Computed values

| Compound | Symmetry | System | Theory | Remark | Result | experimental value |
|---|---|---|---|---|---|---|
| Ti2ZnC MAX phase | - | - | r2SCAN | - | formation energy -0.62 eV/atom | - |
| Sc2Ge (scandium germanide) | #62 | (103) facet | r²SCAN+rVV10 | - | work function 3.47 eV | - |
| Ca2BiVO6 (calcium bismuth vanadium oxide) | #36 | - | HSE06 | - | computed band gap 4.21 eV | - |
| UNi2 | P63/mmc | - | r2SCAN | the magnetic order is undecided | net magnetic moment 0.00 μB/atom | saturation moment per atom 0.04 μB (MgZn2 type, 4.2 K) |
| CuGeON | #26 | - | HSE06 | - | net magnetic moment 0.00 μB/atom | - |
| C49 TiSi2 | Cmcm | dilute V solute | r2SCAN | - | heat of solution of V on Ti's site -0.73 eV; heat of solution of V on Ti's site at saturation 0.67 eV; change of volume by one atom of V on Ti's site -3.7 Å³ | - |
| I3Br | #2 | (112) facet | r²SCAN+rVV10 | - | surface energy 0.19 J/m2 | - |
| hexagonal calcium monoaluminate | - | - | r2SCAN | - | volume 12.8 Å³/atom | CaAl2O4 (P21/c): volume 12.76 Å³/atom (diffraction) |
| Ti2TlC MAX phase | - | - | PBEsol | - | net magnetic moment 0.00 μB/atom | - |
| Sr-Pd-In compound SrPd3In2 | #191 | (11-21) facet | r2SCAN | - | work function 4.04 eV | - |
| Mn-Cu-Ga compound MnCuGa | #194 | - | r2SCAN | - | formation energy -0.19 eV/atom | - |
| Th2Al3Si (thorium aluminum silicide) | #25 | - | r2SCAN | - | computed band gap 0.00 eV | - |
| NaCuO2 | C2/m | - | TASK | - | computed excess of the least direct gap over the band gap in TASK 0.42 eV | - |
| Zr15TaO32 | I222 | (103) surface | r2SCAN | - | surface energy 1.38 J/m2 | - |
| ZnAl2GeN4 | #31 | - | r2SCAN | - | shear modulus 117 GPa; Young's modulus 294 GPa | - |
| La4Rh3Au | Pmm2 | (110) surface | r2SCAN | perhaps lowered by a distortion | surface energy 0.79 J/m2 | - |
| Y7Mn8TiTe8O48 | #2 | - | r²SCAN+U | the magnetic order is undecided | net magnetic moment 0.46 μB/atom | - |
| TiSnO4 (titanium tin oxide) | #113 | ion: O, by: vacancy, directions: 3 | HSE06 (on a learned potential's structures, which DFT didn't relax again where its forces were small, with any size correction from that potential's own relaxations, and in HSE06's lattice) | here with no correction for the supercell's size | migration barrier for O by vacancies in all three directions, by HSE06 1.71 eV | - |
| hexagonal dinickel silicide | - | (10-12) facet, treated as non-magnetic | r2SCAN | - | work function 4.97 eV | Ni2Si (Pnma): work function 4.94 eV |
| KSnAs (potassium tin arsenide) | #186 | - | HSE06 | - | computed least direct gap 0.91 eV; computed band gap with spin-orbit coupling 0.86 eV | optical gap 0.65 eV (from a Tauc plot for an indirect gap, at an unstated temperature, by diffuse reflectance) |
| zirconium disilicide | #181 | - | r2SCAN | - | net magnetic moment 0.00 μB/atom | - |
| InGaTe3 (indium gallium telluride) | #9 | - | HSE06 | - | computed band gap 1.42 eV | - |
| NbSeCl3 | #13 | - | r²SCAN+rVV10 | - | bulk modulus 18 GPa | - |
| Be2Sn2As3P | #5 | (20-1) facet | r2SCAN | - | surface energy 0.84 J/m2 | - |
| CNSOF5 | #2 | (110) facet | r²SCAN+rVV10 | - | surface energy 0.12 J/m2 | - |
| monoclinic strontium monoaluminate | - | point defect O_{i} | r²SCAN, against HSE06's band edges | - | defect's donor level, below the conduction-band bottom 5.11 eV; defect's acceptor level, above the valence-band top 2.89 eV; defect's deepest level, from the nearer band edge 2.96 eV | - |
| CaZrTi2O7 | P-1 | - | HSE06 | - | computed least direct gap 4.69 eV | - |
| InGaSe3 (indium gallium selenide) | #169 | - | r²SCAN+rVV10 | - | density 5.27 g/cm³; energy above competing phases -10 meV/atom; cohesive energy 3.45 eV/atom | - |
| Be15MoS16 (beryllium molybdenum sulfide) | #121 | - | r2SCAN | - | computed band gap 0.38 eV | - |
| Zr6Ti4Al3Sb3 | P-62m | - | r2SCAN | - | bulk modulus 117 GPa | - |
| Bi4Sb3Te | #6 | - | RPBE | on (100) | double layer's capacitance in RPBE 17.0 μF/cm²; potential of zero charge in RPBE -0.85 V | - |
| scheelite strontium tungsten oxide | #88 | (001) facet | r2SCAN | - | ionization energy 7.52 eV | - |